{"formula": "PtCoSi", "sg": "#216", "xc": "DFT (r2SCAN)", "remark": "without LO-TO splitting", "ω_max(Γ) [cm^-1]": 388}
{"formula": "NiTa", "sg": "#129", "xc": "DFT (PBEsol)", "remark": "without LO-TO splitting", "ω_max(Γ) [cm^-1]": 226}
{"formula": "BiTiS2", "sg": "#187", "xc": "hybrid DFT (HSE06)", "remark": "without LO-TO splitting", "ω_max(Γ) [cm^-1]": 409}
{"formula": "Sc2Si2O7", "sg": "#14", "xc": "DFT (r2SCAN)", "remark": "without LO-TO splitting", "ω_max(Γ) [cm^-1]": 1209}
{"formula": "GaAsO3", "sg": "#160", "xc": "MACE-MPA-0 (machine-learned potential)", "remark": "without LO-TO splitting", "ω_max(Γ) [cm^-1]": 713}
{"formula": "AgH4MoNS4", "sg": "#82", "xc": "r²SCAN+D3(BJ)", "remark": "without LO-TO splitting", "ω_max(Γ) [cm^-1]": 3374}
{"formula": "CuScSe2", "sg": "#113", "xc": "DFT (r2SCAN)", "remark": "without LO-TO splitting", "ω_max(Γ) [cm^-1]": 250}
{"formula": "Ba3Sb2O8", "sg": "R-3m", "case": "-2.4% biaxial strain in the (0001) plane", "xc": "DFT (PBEsol)", "remark": "without LO-TO splitting", "ω_max(Γ) [cm^-1]": 751}
{"formula": "GdVO4", "sg": "P4/nbm", "case": "-3% uniaxial strain along [110], other dimensions held", "xc": "hybrid DFT (HSE06)", "remark": "without LO-TO splitting", "ω_max(Γ) [cm^-1]": 862, "observed": "unstrained GdVO4 (I41/a): highest zone-centre phonon 830 cm⁻¹ (Raman)"}
{"formula": "MgTi2Rh3", "sg": "P4/mmm", "xc": "DFT (PBEsol)", "remark": "without LO-TO splitting", "ω_max(Γ) [cm^-1]": 334}
{"formula": "Ru2Al3", "sg": "I4/mmm", "case": "+1% uniaxial strain along [100]", "xc": "DFT (r2SCAN)", "remark": "without LO-TO splitting", "ω_max(Γ) [cm^-1]": 418}
{"formula": "NaAsSe2", "sg": "R3m", "xc": "PET-OMAD-S (machine-learned potential)", "remark": "without LO-TO splitting", "ω_max(Γ) [cm^-1]": 227}
{"formula": "RuScSr2O6", "sg": "#225", "case": "constrained to the Ba2ScRuO6 lattice", "xc": "hybrid DFT (HSE06)", "remark": "without LO-TO splitting", "ω_max(Γ) [cm^-1]": 785}
{"formula": "AlSc2N3", "sg": "#71", "case": "under uniaxial strain of -1% in the [001] direction", "xc": "DFT (r2SCAN)", "remark": "without LO-TO splitting", "ω_max(Γ) [cm^-1]": 648}
{"formula": "InLuSe2", "sg": "#160", "xc": "PET-OMAD-S (machine-learned potential)", "remark": "without LO-TO splitting", "ω_max(Γ) [cm^-1]": 160}
{"formula": "Cu2LuLaO2Te2", "sg": "#99", "case": "constrained to the LaLuCu2O2Se2 lattice", "xc": "MACE-MPA-0+D3(BJ) (machine-learned potential)", "remark": "without LO-TO splitting", "ω_max(Γ) [cm^-1]": 451}